Calculations on the (11$\bar{2}$0) surface plane of WTi$_2$VC$_4$ [R3m] (4.5 Å thick) with r2SCAN yield an average nearest-neighbor distance of 2.051 Å, a film thickness t from the outermost nuclear positions of 3.171 Å and a shortest interatomic distance d$_{min}$ of 1.983 Å. Calculations on a (010)-cut slab of Ir$_2$MnTe$_6$ (film thickness ~8 Å, plane indexed on the ordered lattice, Ru replacing the outermost Ir atoms) with r2SCAN yield a total magnetic moment per atom of 0.3 μB/atom. Calculations on O-site S (SO) (site 2 of 4) in SrBi$_2$O$_4$ [C2/m] (1 in every 16 substituted) with r2SCAN+rVV10 yield a lattice constant a of 20.55 Å, a b-axis length of 4.307 Å, a c-axis length of 6.292 Å, a mean dopant–nearest-neighbour distance of 2.466 Å and a relative change in mean atomic volume of 8.733 %. Calculations on a neutral Mo-on-Ni antisite defect (MoNi) in MoNi$_3$ [Pm$\bar{3}$n] (cell size N$_{atoms}$ = 32) with r2SCAN+rVV10 yield a calculated electronic gap between occupied and empty levels of 0.000 eV. As measured, Fe3Si (Fm-3m) has an ordered moment of 1.2 μB (for Fe). With v2-sregTM, we obtain for Fe$_3$Si (triiron silicide) [P6$_3$/mmc] an electronic DOS in a window of about ±0.2 eV centered on the Fermi energy of 0.777 states/eV per atom, a spin polarisation of the electronic states near the Fermi level of -16.72 % and a largest local magnetic moment (spin contribution) of 2.033 μB. Calculations on the (100) surface of Sr2CeO4 [Pbam] (12.1 Å film) with sX-LDA yield an ionization energy of 6.1 eV. Calculations on Cs$_2$NiCl$_5$ [I4mm] with SevenNet-l3i5+D3(BJ) (machine-learned potential) yield a volume of 33 Å3/atom. With vdW-DF-cx, we obtain for CsRbH$_2$Br$_2$Cl$_2$ [C2] a speed of sound (shear waves, polycrystal) of 1.319 km/s and a θ$_D$ from elastic constants of 141.7 K. Calculations on BPSe$_4$ [I$\bar{4}$] with WC yield a directional harmonic mean hole mass ⟨1/m$_h$*⟩⁻¹ of 0.429 m₀. With r2SCAN+rVV10, we obtain for the (100) surface plane of Zr$_2$CoGa [P2$_1$/m] (10.2 Å thick) a calculated band gap E$_g$ of 0.0 eV. With optB86b-vdW, we obtain for the (010) surface plane of SrSnS$_2$ [Cm] (5.9 Å thick) an ionization energy of 4.0 eV. Calculations on Si-site Ga (GaSi) in LiSr$_2$SiO$_4$F [P2$_1$/m] (1 in every 4 substituted) with PBEsol yield a lattice constant a of 6.593 Å, a b-axis length of 5.328 Å, a c-axis length of 6.971 Å, an average nearest-neighbor distance at the 4-coordinate dopant site of 1.829 Å and a relative change in mean atomic volume of 1.556 %.